DFT results

Crystal & Symmetry & System & experiment & Method & Remark & Result \\
\hline
Sn$_{3}$Bi$_{2}$Se$_{6}$ & P$\bar{3}$1m & - & - & hybrid DFT (HSE06) & - & DOS within ~0.4 eV of E$_{F}$ 0.081 states/eV per atom \\
Sr$_{3}$MnN$_{3}$ & P6$_{3}$/m & - & - & DFT (PBEsol) & - & DOS within ~0.4 eV of E$_{F}$ 0.468 states/eV per atom; spin polarization near the Fermi level 54.23 %; largest on-site spin moment 0.990 μB \\
BaRuPtO$_{6}$ & P312 & - & - & DFT (r2SCAN) & - & DOS within ~0.4 eV of E$_{F}$ 0.313 states/eV per atom; spin polarization near the Fermi level 81.15 %; largest on-site spin moment 1.514 μB \\
Al3In3P2N3Sb & Pmm2 & +1% biaxial strain in the (100) plane & - & DFT (r2SCAN) & - & DOS within ~0.4 eV of E$_{F}$ 0.219 states/eV per atom; E$_{strain}$ 1.610 meV atom⁻¹; mean in-plane stress σ$_{∥}$ (positive = tensile) 1.406 GPa \\
ZrCrSi4C6 & Pmm2 & - & - & DFT (PBEsol) & - & DOS within ~0.4 eV of E$_{F}$ 0.245 states/eV per atom; spin polarization near the Fermi level 1.84 %; largest on-site spin moment 0.274 μB \\
Nb$_{3}$VAu$_{2}$ & C2/m & - & - & MS-B86bl & - & DOS within ~0.4 eV of E$_{F}$ 0.709 states/eV per atom \\
Ta2MnS2Se4 & P3m1 & no spin & - & rev-vdW-DF2 & - & DOS within ~0.4 eV of E$_{F}$ 0.763 states/eV per atom; energy relative to the FM-initialized state 158.3 meV per Mn atom \\
FeCo$_{2}$B & Pnma & ε$_{biax}$ = +1.2% in the (010) plane & - & DFT (r2SCAN) & - & DOS within ~0.4 eV of E$_{F}$ 0.662 states/eV per atom; spin polarization near the Fermi level -57.05 %; largest on-site spin moment 2.895 μB; E$_{strain}$ 2.910 meV atom⁻¹; mean in-plane stress σ$_{∥}$ (positive = tensile) 3.970 GPa \\
Fe$_{7}$InCN & P4$_{2}$/mmc & - & - & HISS & doubtful: the cells may be in different spin or electronic states, so their differences needn't come from the stated change & DOS within ~0.4 eV of E$_{F}$ 0.149 states/eV per atom; spin polarization near the Fermi level -34.96 %; largest on-site spin moment 3.171 μB \\
HfCo$_{2}$Sn & Pm$\bar{3}$m & - & - & WC & doubtful & DOS within ~0.4 eV of E$_{F}$ 0.736 states/eV per atom \\
Hf2NbVN4 & P-1 & P-1 order with 80% unlike pairs & - & mBEEF & - & DOS within ~0.4 eV of E$_{F}$ 0.212 states/eV per atom \\
Mo$_{3}$VSe$_{8}$ & P$\bar{6}$m2 & - & - & rev-vdW-DF2 & - & DOS within ~0.4 eV of E$_{F}$ 0.206 states/eV per atom; spin polarization near the Fermi level -12.19 %; largest on-site spin moment 0.813 μB \\
Zr$_{2}$TiCo$_{3}$Cu$_{6}$ & Fmmm & ε$_{biax}$ = -1.6% in the (001) plane & - & DFT (r2SCAN) & - & DOS within ~0.4 eV of E$_{F}$ 0.379 states/eV per atom; E$_{strain}$ 3.565 meV atom⁻¹; mean in-plane stress σ$_{∥}$ (positive = tensile) -2.668 GPa \\
MnCo3 & R-3m & - & Co0.75Mn0.25 (alloy, Fm-3m): ordered moment 0.6 μB (for Co, average moment) & optB88-vdW & - & DOS within ~0.4 eV of E$_{F}$ 1.886 states/eV per atom; spin polarization near the Fermi level -9.62 %; largest on-site spin moment 2.522 μB \\
lanthanum chromate(V) & C2/c & - & - & DFT (PBEsol) & doubtful: it relaxed to a cell whose proportions differ from the given one's by over 8% & DOS within ~0.4 eV of E$_{F}$ 0.394 states/eV per atom; spin polarization near the Fermi level 96.04 %; largest on-site spin moment 0.894 μB \\
Ba6Zn2HgIn3 & Immm & +6.75% shear strain between [010] and [100] & - & r2SCAN+SOC & - & DOS within ~0.4 eV of E$_{F}$ 0.746 states/eV per atom \\